First-principles data

## Lu2CuO4 (space group I4/mmm)
r2SCAN+U with independent particles and r2SCAN+U's gap, at long wavelengths results
static birefringence Δn (IPA): 0.431
static refractive index in the independent-particle approximation: 2.36

## Fe5O6 (space group P-1)
r2SCAN+U with independent particles and r2SCAN+U's gap, at long wavelengths results
static birefringence Δn (IPA): 0.095
static refractive index in the independent-particle approximation: 2.41

## FeVO3 (space group R3c)
r2SCAN+U with independent particles and r2SCAN+U's gap, at long wavelengths results
static birefringence Δn (IPA): 0.067
static refractive index in the independent-particle approximation: 2.63

## LiVWS4 (space group Pmma)
r2SCAN+rVV10 with independent particles and HSE06's gap, at long wavelengths results
static birefringence Δn (IPA): 0.944
static refractive index in the independent-particle approximation: 3.45

## Ti3O3N2 (space group Cmcm)
r2SCAN with independent particles and G0W0's gap, at long wavelengths results
static birefringence Δn (IPA): 0.281
static refractive index in the independent-particle approximation: 2.60

## Ge2Se3 (space group Cmcm)
r2SCAN with independent particles and HSE06's gap, at long wavelengths results
static birefringence Δn (IPA): 0.118
static refractive index in the independent-particle approximation: 2.66

## c-BN
r2SCAN with independent particles and HSE06's gap, at long wavelengths results
static birefringence Δn (IPA): 0.000
static refractive index in the independent-particle approximation: 2.04
expt.: refractive index 2.117 (cubic (zincblende), at 589 nm, 300 K); BN (hexagonal layered (hBN), P63/mmc): size of the birefringence 0.9 (single crystal, at 250 nm, optically negative, imaging spectroscopic ellipsometry)

## GaSiTe (space group R-3m)
an independent-particle absorption spectrum (r2SCAN+rVV10, shifted to HSE06's gap) results
static birefringence Δn (IPA): 0.093
polarization anisotropy of the absorption onset: 0.45 eV
static refractive index in the independent-particle approximation: 3.09
ion-clamped dielectric constant within the independent-particle approximation (IPA): 9.56
theoretical maximum solar cell efficiency for a film 50 nm thick: 3.0 %
computed absorption onset relative to the band gap: 1.27 eV